DFT results

Q: What does revPBE give for a (001)-oriented cubic zirconium nitride surface (9.1 Å slab)?
A: The DOS near E$_{F}$ (about ±0.2 eV) is 0.451 states/eV per atom.

Q: What does DFT-LDA give for a (101)-oriented CuAl2-type Ta$_{2}$Ni surface (3.8 Å slab)?
A: The DOS near E$_{F}$ (about ±0.2 eV) is 1.110 states/eV per atom.

Task: estimate the MACE-MPA-0 (machine-learned potential) result for a neutral Pd-on-Fe antisite defect (next to 4 Co, 4 Fe, 2 Ni and 2 Pd) in Fe$_{6}$Co$_{3}$PdNi$_{2}$ (space group Cmmm) (24-atom supercell, elemental reference states).
Answer: ΔE$_{f}$ 0.07 eV

Task: estimate the r2SCAN meta-GGA result for SiC$_{3}$ (space group C2).
Answer: volume 7.7 A^3/atom

Task: estimate the DFT (PBE) result for a substitutional Br impurity at the S site in a sheet of Ta$_{4}$SeS (1/4 substitution).
Answer: substitutional energy 0.95 eV

Task: estimate the DFT-LDA result for a (110)-oriented FePtNi$_{2}$ surface (space group Pmmm) (8.4 Å slab) (remark: doubtful: it includes the strain energy of another functional's geometry).
Answer: surface energy σ 2.51 J/m^2

Q: What does HSE06@PBE give for Cs$_{3}$K$_{9}$In$_{2}$As$_{6}$ (space group Pm)?
A: The theoretical E$_{g}$ is 0.79 eV.

Task: estimate the HSE06 hybrid DFT result for neutral O at an interstitial site in epsilon-indium monoselenide (space group P-6m2) (supercell size: 32 atoms).
Answer: theoretical max. energy gap near E$_{F}$ 1.169 eV and theoretical HOMO-LUMO energy gap ΔE$_{HL}$ 1.169 eV
Experimentally, undoped InSe (P-6m2) has a band gap of 1.31 eV (4 K, near-band-edge photoluminescence peak).